Simulation summary

Q: What does MACE-MPA-0 (machine-learned potential) give for Pr1 S2 Tl1 (R-3m, No. 166) (remark: without LO-TO splitting)?
A: The ω_max(Γ) is 236 cm^-1.

Q: What does SevenNet-0 (machine-learned potential) give for Cr3 S4 (R-3, No. 148) (remark: without LO-TO splitting)?
A: The ω_max(Γ) is 382 cm^-1.

Task: estimate the DFT (PBEsol) result for Cl2 H1 K1 (R-3m, No. 166) (remark: without LO-TO splitting).
Answer: ω_max(Γ) 991 cm^-1

Q: What does rVV10 give for C4H5BrClN3 (P-1, No. 2) (at 1.5 GPa) (remark: without LO-TO splitting)?
A: The ω_max(Γ) is 3397 cm^-1.

Task: estimate the DFT (PBEsol) result for Ir1 Mn1 P1 (P-62m, No. 189) (remark: without LO-TO splitting).
Answer: ω_max(Γ) 428 cm^-1

Q: What does SevenNet-0 (machine-learned potential) give for Ag1 Co1 Ni5 (R3m, No. 160) (remark: without LO-TO splitting)?
A: The ω_max(Γ) is 303 cm^-1.

Task: estimate the HISS result for Cr1 Tl1 (Fd-3m, No. 227) (remark: without LO-TO splitting).
Answer: ω_max(Γ) 109 cm^-1

Task: estimate the MEAM (force field) result for hcp nickel (P63/mmc, No. 194) (-3% biaxial strain in the (10-10) plane) (remark: without LO-TO splitting).
Answer: ω_max(Γ) 349 cm^-1

Q: What does MACE-MPA-0 (machine-learned potential) give for Hg1 Nd1 O1 P1 (R-3m, No. 166) (remark: without LO-TO splitting)?
A: The ω_max(Γ) is 423 cm^-1.

Task: estimate the DFT (PBEsol) result for Ta5Pd2 (I4/mmm) (remark: without LO-TO splitting).
Answer: ω_max(Γ) 189 cm^-1

Q: What does PET-OMat-S (machine-learned potential) give for Cu3AgHf2S4Se2 (P1) (remark: without LO-TO splitting)?
A: The ω_max(Γ) is 380 cm^-1.

Q: What does MACE-MPA-0 (machine-learned potential) give for Ag1 Pd1 Sr2 (P4/mmm, No. 123) (remark: without LO-TO splitting)?
A: The ω_max(Γ) is 120 cm^-1.

Task: estimate the DFT (PBEsol) result for a nanosheet of S1 Se1 Ta1 (+3% uniaxial strain along a shortest lattice vector, other dimensions held) (remark: without LO-TO splitting).
Answer: ω_max(Γ) 355 cm^-1

Task: estimate the MACE-MPA-0 (machine-learned potential) result for Mg2 O5 Y2 (P63/mmc, No. 194) (remark: without LO-TO splitting).
Answer: ω_max(Γ) 617 cm^-1

Task: estimate the DFT (PBEsol) result for Nb3Sb2 (R-3m) (remark: without LO-TO splitting).
Answer: ω_max(Γ) 240 cm^-1

Task: estimate the DFT (PBEsol) result for Au2 Hg1 S1 Se3 Si1 (Cm, No. 8) (remark: without LO-TO splitting).
Answer: ω_max(Γ) 492 cm^-1

Q: What does DFT (PBEsol) give for Nb3 W1 (Immm, No. 71) (remark: without LO-TO splitting)?
A: The ω_max(Γ) is 240 cm^-1.

Task: estimate the MACE-MPA-0 (machine-learned potential) result for Se2 Te6 Ti5 (C2/m, No. 12) (remark: without LO-TO splitting).
Answer: ω_max(Γ) 263 cm^-1

Task: estimate the MACE-MPA-0 (machine-learned potential) result for Al1 Cr1 Hf4 N2 (P-6m2, No. 187) (remark: without LO-TO splitting).
Answer: ω_max(Γ) 379 cm^-1

Task: estimate the DFT (PBEsol) result for CoNi2Ga (P4/mmm) (-3% biaxial strain in the (001) plane) (remark: without LO-TO splitting).
Answer: ω_max(Γ) 308 cm^-1

Task: estimate the DFT (PBEsol) result for scheelite-type CaMoO4 (I41/a) (-1% biaxial strain in the (001) plane) (remark: without LO-TO splitting).
Answer: ω_max(Γ) 878 cm^-1
Measurements on unstrained CaMoO4 (I41/a) find a highest zone-centre phonon of 877 cm⁻¹ (Raman spectroscopy).

Task: estimate the PET-OMat-S (machine-learned potential) result for Co2 Ga3 Hf3 (P-62m, No. 189) (remark: without LO-TO splitting).
Answer: ω_max(Γ) 224 cm^-1

Q: What does SevenNet-0+D3(BJ) (machine-learned potential) give for Br2 Cl4 Zr3 (P3m1, No. 156) (remark: without LO-TO splitting)?
A: The ω_max(Γ) is 274 cm^-1.

Task: estimate the DFT (PBEsol) result for Al1 Ga3 N1 P3 (Amm2, No. 38) (remark: without LO-TO splitting).
Answer: ω_max(Γ) 459 cm^-1